Computed values

formula	space group	system	theory	remark	result	expt.
In$_{2}$Al$_{4}$AsPSb$_{4}$	Cm	under +1.12% shear between [001] and [010]	r2SCAN meta-GGA	-	mean nearest-neighbour distance 2.606 angstrom; minimum first-shell coordination distance d$_{min}$ of Al 2.515 angstrom; maximum first-shell bond length around aluminum 2.679 angstrom	-
Ni$_{2}$RuAl$_{4}$ intermetallic	R3m	-	r2SCAN+rVV10	-	volume per atom 13 A^3/atom	-
dysprosium zinc silicide (DyZnSi)	P$\bar{6}$m2	-	r2SCAN meta-GGA	-	ΔH$_{f}$ -0.7 eV atom⁻¹	-
Li2Ti7Nb6O30	P3	-3% uniaxial strain along [1-100]	r2SCAN meta-GGA	-	volume per atom 12 A^3/atom	-
Ta$_{2}$Co$_{2}$Al intermetallic	P4/mbm	+3% equibiaxial strain in (001), other strain components zero	DFT (PBEsol)	-	theoretical E$_{g}$ 0.0 eV	-
Pb2ZnGe2O7	P-421m	at 9 GPa	DFT (PBEsol)	-	median ħω of optical transitions 7.150 eV	-
copper mercury tin selenide (Cu$_{2}$HgSnSe$_{4}$)	Fmm2	-	r2SCAN meta-GGA	-	volume per atom 25 A^3/atom	Cu2HgSnSe4 (I-42m): volume = 24.25 Å³/atom (diffraction)
CsCl-type SrS	-	under 1.5 GPa	AFQMC	-	bulk modulus 66 GPa	SrS (Fm-3m) at ambient pressure: bulk modulus = 58 GPa (powder)
gallium bromide (GaBr$_{2}$)	C2/m	-	r2SCAN+rVV10	-	theoretical minimum direct band gap 2.851 eV	-
SnCo$_{2}$SeS$_{2}$	C2/m	-	PET-OMat-S (machine-learned potential)	-	lowest zone-center optical phonon frequency (negative if imaginary) -47.08 1/cm	-
Sn5STe4	Imm2	-	r2SCAN meta-GGA	doubtful: the gap is so narrow that the bands may be inverted	directionally averaged hole effective mass (harmonic mean) 0.060 m_e	-
NiC2O4	P21/c	-	r2SCAN meta-GGA	-	maximum site-projected spin moment 1.691 Bohr magnetons; median ħω of optical transitions 9.151 eV	-
TiTa2Mo	Fm-3m	-	PET-OMat-S (machine-learned potential)	-	ΔH$_{f}$ 0.0 eV atom⁻¹	-
magnesium cadmium oxide (MgCd$_{3}$O$_{4}$)	Cmmm	P2/m atomic arrangement	SevenNet-0 (machine-learned potential)	-	volume per atom 13 A^3/atom	-
Cd$_{2}$NiC$_{10}$N$_{4}$O$_{8}$H$_{14}$Cl$_{4}$	P$\bar{1}$	-	PET-OMat-S (machine-learned potential)	-	G$_{VRH}$ 8.77 GPa; Hill Young's modulus E$_{H}$ 22.80 GPa; Poisson's ratio from the Hill-averaged bulk and shear moduli 0.300; polycrystalline P-wave velocity 3.710 km s⁻¹; transverse wave speed c$_{T}$ in a polycrystalline solid 1.984 km s⁻¹; Θ$_{D}$ (elastic) 281.4 K	-
CCl$_{2}$F$_{2}$	Fdd2	under 1 GPa	r2SCAN+D3(BJ)	-	volume per atom 17 A^3/atom	-
CaRhFeAsP	Imm2	+1.5% shear strain between [010] and [001]	HSE06 hybrid DFT	-	D(E) averaged from about 0.2 eV below to about 0.2 eV above E$_{F}$ 0.286 states/eV per atom	-
Heusler MnCo$_{2}$Ge	-	-	PBEsol+DMFT	-	largest long-lived d-shell local moment in the paramagnetic state 3.405 Bohr magnetons; largest instantaneous d-electron local moment 3.584 Bohr magnetons	-
ZrOs$_{2}$Sn intermetallic	Fm$\bar{3}$m	-	optB86b-vdW	-	ΔH$_{f}$ -0.3 eV atom⁻¹	-
Nb$_{3}$Rh intermetallic	Pm$\bar{3}$n	-	PET-OMat-S (machine-learned potential)	-	volume per atom 17 A^3/atom	volume = 16.73 Å³/atom (diffraction)
strontium uranium zinc oxide (Sr$_{2}$UZnO$_{6}$)	Fm$\bar{3}$m	-	r2SCAN meta-GGA	without LO-TO splitting	maximum zone-center phonon frequency (no LO-TO splitting) 793 1/cm	-
PN9	R-3	-	DFT-LDA	-	electron band mass 1.89 m_e	-
C$_{10}$H$_{5}$Cl$_{2}$NO$_{2}$	P$\bar{1}$	under 1 GPa	PBE0	-	theoretical minimum direct band gap 4.561 eV	-
Ni$_{2}$SbAsO$_{8}$	Imm2	-	SevenNet-0 (machine-learned potential)	without LO-TO splitting	maximum zone-center phonon frequency (no LO-TO splitting) 702 1/cm	-
platinum palladium selenide (Pt$_{3}$PdSe$_{8}$)	P2/m	-	rev-vdW-DF2	-	D(E) averaged from about 0.4 eV below to about 0.4 eV above E$_{F}$ 0.218 states/eV per atom; configurational energy (R$\bar{3}$m ordering taken as zero) 0.903 meV/atom	-
TiCoNi$_{2}$ intermetallic	P4/mmm	(001)-plane biaxial strain: +2%	EAM (force field)	-	E$_{strained}$ − E$_{unstrained}$ 3.535 meV/atom; direction-averaged in-plane stress σ$_{ip}$ (positive for tension) 2.104 GPa	-
cerium copper rhodium boride (Ce$_{2}$CuRh$_{5}$B$_{2}$)	I4/mmm	-	DFT (PBEsol)	-	maximum site-projected spin moment 0.222 Bohr magnetons	-
CsNaBi$_{3}$ intermetallic	Fmmm	-	r2SCAN meta-GGA	-	volumetric mass density 6.054 g/cm³; mean nearest-neighbour distance 3.245 angstrom; cell length a 9.065 angstrom; b-axis length 10.31 angstrom; c lattice constant 18.38 angstrom; mean Na-site bond distance (CN = 10) 3.710 angstrom	-
SnPb3STe3	P3m1	-	mBEEF	doubtful: this method may have relaxed the cell to another structure than the given one	theoretical minimum direct band gap 1.327 eV	-
tantalum tin platinum sulfide (TaSn$_{2}$PtS$_{8}$)	P2/m	(001)-plane biaxial strain: -0.5%	rev-vdW-DF2	-	E$_{strained}$ − E$_{unstrained}$ 0.502 meV/atom; direction-averaged in-plane stress σ$_{ip}$ (positive for tension) -0.772 GPa	-
Ba$_{2}$MgSeO$_{6}$	Fm$\bar{3}$m	-	TASK	-	median ħω of optical transitions 11.38 eV	-
scandium niobium boride (Sc$_{2}$NbB$_{6}$)	P6/mmm	under +3.6% shear between [11$\bar{2}$0] and [1$\bar{1}$00]	DFT (PBEsol)	-	D(E) averaged from about 0.2 eV below to about 0.2 eV above E$_{F}$ 0.182 states/eV per atom; E$_{strained}$ − E$_{unstrained}$ 10.18 meV/atom; shearing stress 9.697 GPa	-